Computed values

ordered In0.6Al0.4P0.6As0.4 (R3m, No. 160), (11-20) face, 8.3 Å thick layer by PET-OMat-S (machine-learned potential) -> surface energy γ 0.56 J m-2
ZrTi2SnTe8 (P2/m), neutral Ti-on-Te antisite (next to 2 Ti and 1 Zr), 24-atom cell, from the pure elements by r2SCAN+rVV10 (remark: doubtful: it includes the strain energy of another functional's geometry) -> defect formation enthalpy ΔHf 1.89 eV
YScN2, (110)-oriented film, ~10 Å thick ({100} of the parent cubic lattice), outermost Y replaced by Al by PBE -> average nearest-neighbour interatomic distance 2.132 Å, vertical distance between the top and bottom atoms 6.917 Å, substituent–host nearest-neighbor distance in the film 1.944 Å
TiNiGe2 (Pmn21) by LDA (remark: doubtful: it includes the strain energy of another functional's geometry) -> E_form -0.40 eV/atom
HfTiN (Pmn21) by PBEsol -> cell length a 3.118 Å, length of lattice vector b 5.143 Å, c lattice constant 5.071 Å, volumetric mass density 9.818 g/cm3, average nearest-neighbour interatomic distance 2.123 Å, shortest interatomic contact 2.085 Å
In2GaAlAs3N (Pm, No. 6) by PBE -> volumetric mass density 5.178 g/cm3, average nearest-neighbour interatomic distance 2.273 Å, cell length a 6.509 Å, length of lattice vector b 3.997 Å, c lattice constant 6.966 Å, conventional unit-cell parameter β 90.30 degrees
Zr2Rh (I4/mcm) by r²SCAN -> cell length a 6.493 Å, c lattice constant 5.657 Å, volumetric mass density 7.947 g/cm3, average nearest-neighbour interatomic distance 2.802 Å, shortest interatomic contact 2.802 Å; vs expt.: a = 6.496, c = 5.605 Å
chalcopyrite AgInTe2 by PBE -> volume per atom 35.6 A^3/atom; vs expt.: volume 33.02 Å³/atom (diffraction)
ordered Sc0.5Al0.5N (P-3m1, No. 164), Ga-for-Al substitution (site 1 of 2), sublattice concentration 1/12 by rev-vdW-DF2 (remark: doubtful: it includes the strain energy of another functional's geometry) -> substitution energy E_sub 2.47 eV
GeBi4Te7 (P-3m1, No. 164), I-for-Te substitution (site 2 of 4), sublattice concentration 1/21 by r2SCAN+rVV10 -> computed max. energy gap near EF 0.472 eV, computed E_LUMO − E_HOMO 0.000 eV; vs expt.: undoped GeBi4Te7 (P-3m1): band gap 0.21 eV (electrical resistivity)
wurtzite AlN (P63mc), (11-20) surface, 4.7 Å film by PBE0@PBE -> conduction band minimum below the vacuum level 2.70 eV; vs expt.: AlN (wurtzite, P63mc): electron affinity 1.9 eV (298 K)
ordered W0.5Mo0.5GeSi (P4mm, No. 99) by PBE -> bulk modulus K 189 GPa
tetragonal LiBO2, (110) face, 8.9 Å thick layer by PW91 -> conduction band minimum below the vacuum level 1.11 eV
GdYPt2Bi2 (R3m, No. 160), Lu-for-Y substitution, sublattice concentration 1/4 by PBEsol -> total magnetization of the cell 28.04 μB, highest spin magnetic moment among all atomic sites 6.815 μB
YCl (R-3m), sheet, 2 layers by PBE+D3(BJ) -> average nearest-neighbour interatomic distance 2.763 Å, vertical distance between the top and bottom atoms 15.72 Å, avg. interlayer spacing 9.360 Å
Ba4BiSb (I4mm, No. 107), (100) face, 8.0 Å thick layer by PET-MAD-S 1.6 (machine-learned potential) -> surface energy γ 0.46 J m-2
BaPtP (P2_13, No. 198), neutral C interstitial, 24-site supercell by PBE -> maximum change in position of a host atom 0.636 Å
ordered Cs0.5Rb0.5O3Cl (R3m, No. 160), Te-for-Cl substitution (site 2 of 2), sublattice concentration 1/6 by PBE (remark: doubtful) -> c lattice constant 18.23 Å
AuCuSn2 (P-3m1) by SevenNet-0 (machine-learned potential) -> G_VRH 14.58 GPa, Young's modulus E in the Hill approximation 41.09 GPa, single-crystal elastic constant C11 93.58 GPa, single-crystal elastic constant C12 73.84 GPa, single-crystal elastic constant C13 60.33 GPa, single-crystal elastic constant C33 102.8 GPa
LiSc2Ga2 (P4/mbm), (100) surface, 13.7 Å film by LDA (remark: doubtful: it includes the strain energy of another functional's geometry) -> surface energy γ 1.57 J m-2
SnSi4Ge2C3 (Imm2) by revPBE (remark: doubtful: it includes the strain energy of another functional's geometry) -> ΔH_mix relative to SnSi4Ge5 (Imm2) and SnSi4C5 (Imm2) 342.6 meV atom⁻¹
scheelite-type HfGeO4, In-for-Ge substitution, sublattice concentration 1/4 by LDA -> total magnetization of the cell 0.998 μB, highest spin magnetic moment among all atomic sites 0.107 μB
Zn2C (P4_2/mnm, No. 136), (001) face, 4.9 Å thick layer by PBEsol -> work function φ 4.53 eV
M'-YTaO4 (P2/c, No. 13) by PBEsol -> Y–neighbour distance averaged over the 8 closest atoms 2.354 Å
cubic InN, (110) face, 7.1 Å thick layer by PBE -> surface energy γ 1.26 J m-2
Na2CoSnO4 (C2/m, No. 12) by PBE -> highest spin magnetic moment among all atomic sites 2.491 μB
ordered Sn0.25Ge0.75S (Pm, No. 6), neutral missing S atom (site 2 of 4), vs. pure elements, 32 atoms/cell by PET-OMAD-S (machine-learned potential) (remark: doubtful: it includes the strain energy of another functional's geometry) -> defect formation enthalpy ΔHf 2.38 eV
YSc3O6 (R3, No. 146) by PBE0 -> computed band gap Eg 7.04 eV
GaAlN2 (R-3m), (11-20) surface, 7.4 Å film by PBE -> average nearest-neighbour interatomic distance 1.994 Å, film thickness (nucleus to nucleus) 5.867 Å, shortest interatomic contact 1.934 Å
NbMnP (Pnma, No. 62), (010) face, 3.6 Å thick layer by r²SCAN (remark: doubtful) -> work function φ 4.32 eV
LaRhSi3 (I4mm, No. 107), (100) face, 12.7 Å thick layer by PBEsol -> surface energy γ 1.35 J m-2
GaN, (110)-oriented film, ca. 10 Å thick, outermost gallium exchanged for indium by PBEsol -> average nearest-neighbour interatomic distance 1.959 Å, vertical distance between the top and bottom atoms 8.393 Å, substituent–host nearest-neighbor distance in the film 2.055 Å